LDA predicts that BCT-zinc oxide has a theoretical band gap of 0.74 eV. Experimentally, ZnO (P63mc) has a band gap of 3.37 eV (powder, 10 K, photoluminescence).
PBEsol gives orthorhombic Pd₃Sn (space group Pmmn) ((100) in-plane biaxial strain of +1.6%, no out-of-plane cell relaxation) a density of states within about 0.2 eV of the Fermi level of 0.394 states/eV per atom, an energy relative to the unstrained cell of 9.633 meV/atom and a mean in-plane stress, positive in tension of 5.909 GPa.
SevenNet-0 (machine-learned potential) predicts that orthorhombic ScGaTa₂O₈ (space group Imm2) has a volume of 11.7 Å³ per atom.
PET-OMat-S (machine-learned potential) gives trigonal ordered In₀.₅Ga₀.₅N (space group P3m1) a formation energy of -0.17 eV per atom.
PBE predicts that tetragonal Hf₅FeSb₂ (space group I4/mcm) has a volume of 20.7 Å³ per atom.
r²SCAN gives antiperovskite La₃InN (space group Pm3̄m) (under biaxial strain of -2% in the (001) plane) a density of 6.875 g/cm³, a mean distance to the nearest neighbour of 2.742 Å, a shortest distance from In to its first shell of neighbours of 3.561 Å, a longest distance from In to its first shell of neighbours of 3.618 Å and a strain normal to the (001) plane of 1.155 %. In the lab, unstrained La3InN (cubic, Pm-3m) shows a density of 6.821 g/cm³ (calculated from X-ray lattice parameter).
SevenNet-l3i5 (machine-learned potential) gives orthorhombic TaSbO₅ (space group Cmmm) a transverse speed of sound in a polycrystal of 3.375 km/s and an elastic Debye temperature of 465.8 K.
PBE gives ScAl2As3 (space group P-6m2) (on the lattice of ScAl2P3) a density of states within about 0.2 eV of the Fermi level of 0.223 states/eV per atom.
PBEsol predicts that trigonal TiWCu₂S₄ (space group P3m1) (under 1 GPa pressure) has a density of states within about 0.2 eV of the Fermi level of 0.526 states/eV per atom.
PBEsol gives Hf2Au (space group I4/mmm) a density of 15.54 g/cm³, a mean distance to the nearest neighbour of 2.936 Å, a lattice constant a of 3.203 Å, a lattice constant c of 11.54 Å and a mean distance from the Au site to its 12 nearest neighbours of 3.025 Å. When it is measured, a = 3.231, c = 11.606 Å (C11b).
PET-OMat-S (machine-learned potential) predicts that wurtzite boron phosphide (under biaxial strain of +0.5% in the (0001) plane) has a volume of 11.9 Å³ per atom. Experimentally, unstrained BP (F-43m) has a volume of 11.77 Å³/atom (diffraction).
PET-OMat-S (machine-learned potential) gives AgIn (space group R-3m) an energy relative to the P4/mmm structure of -4.86 meV/atom.
SevenNet-0 (machine-learned potential) predicts that In6P5As (space group P-4m2) has a shear modulus (Hill average) of 27.97 GPa, a Young's modulus (Hill average) of 71.94 GPa, an elastic constant C11 of 97.85 GPa, an elastic constant C12 of 33.13 GPa, an elastic constant C13 of 39.12 GPa and an elastic constant C33 of 85.59 GPa.
MACE-MPA-0 (machine-learned potential) predicts that Sr3SnSe (space group P3m1) has an elastic constant C11 of 11.65 GPa, an elastic constant C12 of 39.36 GPa, an elastic constant C13 of 2.80 GPa, an elastic constant C33 of 19.15 GPa and an elastic constant C44 of -45.50 GPa.
r²SCAN predicts that Sr2TiRuO6 (space group P4/mmm) (+2.4% biaxial strain in the (001) plane) (remark: doubtful) has a net magnetic moment of 0.20 μB per atom.
PBEsol predicts that indium monotelluride-II (under biaxial strain of -2.4% in the (001) plane) (remark: without LO-TO splitting) has a highest zone-center phonon frequency of 116 cm⁻¹.